DFT results

In the lab, Cr2CdO4 (Fd-3m) shows a highest zone-centre phonon of 647 cm⁻¹ (cubic spinel, single crystal, 290 K, Raman scattering).
Task: estimate the revPBE+D3 result for spinel Cr<sub>2</sub>CdO<sub>4</sub> (remark: without LO-TO splitting).
Answer: highest zone-center phonon 662 cm-1

As measured, AlSb (F-43m) has a highest zone-centre phonon of 319 cm⁻¹ (infrared reststrahlen reflectivity).
Q: What does PET-MAD, harmonic, on a structure that the potential relaxed and DFT didn't give for AlSb (remark: without LO-TO splitting)?
A: The highest zone-center phonon is 305 cm-1.

Task: estimate the r2SCAN+D3 result for CrSc<sub>3</sub>O<sub>6</sub> (R-3, #148) (remark: without LO-TO splitting).
Answer: highest zone-center phonon 705 cm-1